Simulation summary

CsCl-type rhodium aluminide / SCAN / formation energy per atom -1.3 eV per atom; vs measured: formation enthalpy = -212.7 kJ/mol (powder, direct synthesis calorimetry)
diamond cubic silicon [Fd-3m] / r²SCAN0 / maximum phonon frequency at Γ with the non-analytical term correction 537 cm^-1; vs measured: zone-centre LO phonon = 520 cm⁻¹ (Raman scattering)